DFT results

crystal, space group, case, theory, remark, result, measured
In3SbTe2, Immm, -, "Eliashberg theory (on r2SCAN's linear response, with PBEsol's spin-orbit correction)", -, "Sommerfeld coefficient γ in r2SCAN, with any correction for spin-orbit coupling 5.75 mJ/(mol K²); superconducting temperature by anisotropic Eliashberg theory in r2SCAN, with any correction for spin-orbit coupling 0.4 K; electron-phonon coupling λ 0.45; superconducting temperature by isotropic Eliashberg theory in r2SCAN, with any correction for spin-orbit coupling 0.4 K; London penetration depth without defects in r2SCAN, with any correction for spin-orbit coupling 42 nm; coherence length without defects in r2SCAN, with any correction for spin-orbit coupling 2834 nm", -
V5GaC2 (vanadium gallium carbide), Amm2, -, r²SCAN, -, largest atomic moment 1.40 μB; magnetisation 0.00 T; size of the spin polarisation at Fermi level 0.00 %; lead of parallel spins over the best other order -67 meV per magnetic atom, -
ScC (scandium monocarbide), Pnma, -, r²SCAN, -, energy of formation -0.59 eV/atom, -
double perovskite barium indium niobate, -, (211) surface, r²SCAN, -, surface energy 1.30 J/m2, -
Nb-W compound Nb5W3, P4/mmm, (103) surface, r²SCAN, -, surface energy 2.82 J/m2, -
MoB (molybdenum monoboride), I4_1/amd, -, r²SCAN, -, bulk modulus 326 GPa, "bulk modulus = 311 GPa (powder, angle-dispersive X-ray diffraction in a diamond anvil cell)"
spinel ZnCo2S4, -, temperature: 300, HSE06, -, lattice thermal conductivity in its best direction at 300 K by the Boltzmann equation in HSE06 30.76 W/(m K); mean lattice thermal conductivity with one isotope of each element at 300 K by the Boltzmann equation in HSE06 31.85 W/(m K); share of the heat-carrying phonons' scattering that is by four-phonon collisions at 300 K by the Boltzmann equation in HSE06 3.8 %; free path beyond which half of the heat is carried at 300 K by the Boltzmann equation in HSE06 217.2 nm; lattice thermal conductivity along a at 300 K by the Boltzmann equation in HSE06 30.76 W/(m K); lattice thermal conductivity along b at 300 K by the Boltzmann equation in HSE06 30.76 W/(m K), -
TlGaO2 (thallium gallium oxide), Ima2, -, r²SCAN, -, lattice thermal conductivity in its best direction at 300 K by the Boltzmann equation in r2SCAN 1.71 W/(m K), -
orthorhombic trinickel bis(arsenate), -, -, r2SCAN+U, -, free path beyond which half of the heat is carried at 300 K by the Boltzmann equation in r2SCAN+U 80.4 nm; share of the heat-carrying phonons' scattering that is by four-phonon collisions at 300 K by the Boltzmann equation in r2SCAN+U 2.7 %; rise in the lattice thermal conductivity in r2SCAN+U at 300 K with one isotope of each element 0.98 %, -
Pb2(BO3)Br, P321, -, "r2SCAN with independent particles and HSE06's gap, at long wavelengths", -, long-wave birefringence by independent particles 0.017; long-wave refractive index by independent particles 1.99, -
K-In-Bi compound K3In3Bi2, Cmcm, (110) surface, r²SCAN, perhaps lowered by a distortion, surface energy 0.22 J/m2, -
Mn-Pd compound Mn2Pd3, I4/mmm, -, r²SCAN, -, density 9.65 g/cm³; energy above competing phases 18 meV/atom; cohesive energy 4.23 eV/atom; states at Fermi level 0.28 per eV per atom, -
Ga11Se16 (gallium selenide), P-4m2, -, r²SCAN, -, least plasma energy over polarisations 2.05 eV; ratio of the second-greatest to the greatest of the three principal plasma energies 1; share of sunlight that a flat surface absorbs 71 %; transmittance of daylight through a film 10 nm thick 62 %; plasmonic quality −ε1/ε2 at 633 nm 0.00; reflectance at 633 nm 28 %, -
Ca-Rh compound Ca4Rh3, C2/c, -, r²SCAN, -, shear modulus 21 GPa; Young's modulus 56 GPa, -
AlS (aluminium monosulfide), R3m, -, r2SCAN+D4, -, exfoliation energy 12.9 meV/Å², -
Cs2InH5 (cesium indium hydride), P4/mmm, -, HSE06, -, calculated band gap 2.53 eV, -
Hf4GaC2 (hafnium gallium carbide), Cmcm, -, r²SCAN, -, volume 15.7 Å³/atom, -
Y2Cu2Se (yttrium copper selenide), R-3m, (01-15) surface, r2SCAN+D4, -, work function 3.38 eV, -
Cu2CdSnTe3S, Cm, -, r2SCAN+rVV10, -, density 5.88 g/cm³; energy above competing phases 32 meV/atom; cohesive energy 3.25 eV/atom, -
In5Se8, F-43m, -, r2SCAN+rVV10, -, shear modulus 9 GPa; Young's modulus 24 GPa, -
Ba-Pd-In-Sn compound BaPd2InSn, P4/nmm, (103) surface, r²SCAN, -, work function 3.40 eV, -
Al2BiAs (aluminum bismuth arsenide), I-42d, -, an optimally tuned hybrid with spin-orbit coupling, -, calculated band gap 1.21 eV, -
FeSi3 (iron silicide), P2_1/m, -, r²SCAN, -, volume 13.6 Å³/atom, -
Dy3CuSiS7, P63, -, HSE06, 4f levels left out, calculated band gap 2.70 eV, -